{"compound": "beta-bismuth tantalate", "system": "Zr_{Bi} center (site 2 of 2), 1 of 4 replaced", "method": "DFT-HSE06", "calculated largest gap near EF [eV]": 4.189, "calculated energy gap between occupied and unoccupied states [eV]": 0.000, "experiment": "undoped BiTaO4 (P-1): band gap = 3.06 eV (powder, UV-vis diffuse reflectance)"}
{"compound": "monoclinic BaZrSiO₅", "space_group": "C2/c", "method": "DFT-HSE06", "calculated largest gap near EF [eV]": 5.697, "calculated energy gap between occupied and unoccupied states [eV]": 5.697}